First-principles data

tetragonal SnS2 in I4/m ([001] axis strained uniaxially by +0.75%) was studied in DFT-PBEsol (remark: doubtful: the gap is so narrow that the bands may be inverted), where its hole mass (harmonic mean over directions) equals 0.721 m_e. Within DFT (LDA), NbWTi2O8 in Pm (-1% biaxial strain in the (001) plane) is found to have a density of states within about 0.4 eV of the Fermi level of 0.400 states/eV per atom, an energy relative to the unstrained cell of 1.846 meV/atom and a mean in-plane stress, positive in tension of -2.843 GPa. Within PBEsol+SOC, TaNbRu2 in P4/mmm (remark: doubtful: it includes the strain energy of another functional's geometry) is found to have a formation energy of -0.24 eV per atom. Hf3NbO8 in P2/m was studied in PET-OMat-S (machine-learned potential), where its lowest optical phonon at the zone centre (negative if imaginary) equals 70.81 cm⁻¹. Within DFT-r2SCAN, triclinic Cs2Cr2V2O9 in P1 is found to have a magnetic moment of 0.40 μB per atom. Within DFT-r2SCAN, monoclinic TiSiO4 in P2_1/c is found to have a density of 4.276 g/cm³, a mean distance to the nearest neighbour of 1.798 Å, a lattice constant a of 5.213 Å, a lattice constant b of 4.390 Å, a lattice constant c of 5.164 Å and a β of the conventional cell of 113.1 °. monoclinic ordered W0.5Mo0.5N in C2/m ([010] axis strained uniaxially by +2.4%) was studied in vdW-DF-cx, where its computed band gap equals 0.00 eV. Within SevenNet-0 (machine-learned potential), rhombohedral ordered In0.5GaAl0.5S3 in R3 is found to have an elastic constant C44 of 15.08 GPa, a Poisson's ratio (Hill average) of 0.383, a longitudinal speed of sound in a polycrystal of 4.927 km/s, a transverse speed of sound in a polycrystal of 2.148 km/s and an elastic Debye temperature of 268.9 K. monoclinic Ni3Sn3Si in Cm was studied in WC, where its density of states within about 0.2 eV of the Fermi level equals 0.398 states/eV per atom. triclinic GeSSe in P1 was studied in DFT-PBEsol, where its formation energy equals -0.28 eV per atom. Within PBE+D3(BJ), hexagonal CdS in P-6m2 (remark: doubtful) is found to have a density of states within about 0.4 eV of the Fermi level of 0.176 states/eV per atom. When unstrained Cu2O (cuprite, Pn-3m) is measured, the band gap is 2.17 eV. Within PBE+D3, rhombohedral Cu2O in R-3m ([1-100] axis strained uniaxially by -1.2%) is found to have a computed band gap of 1.10 eV. Within DFT-PBEsol, rhombohedral ordered Cd0.5Zn0.5Te in R3m (under an applied pressure of 2 GPa) is found to have a volume of 29.6 Å³ per atom. trigonal ordered Mg0.5Cd1.5CuO3 in P3m1 (+1.6% equibiaxial strain in (0001)) was studied in DFT-r2SCAN, where its density of states within about 0.4 eV of the Fermi level equals 0.261 states/eV per atom, its energy relative to the unstrained cell equals 2.338 meV/atom and its mean in-plane stress, positive in tension equals 1.838 GPa. orthorhombic NbW2MoS8 in Pmm2 was studied in LAK, where its computed band gap equals 0.00 eV. Within rigid-ion Morse (force field), tetragonal ordered Mg0.5Zn0.5O in P4mm ([001] axis strained uniaxially by +0.75%) is found to have an energy relative to the unstrained cell of 0.388 meV/atom and a uniaxial stress, positive in tension of 1.755 GPa.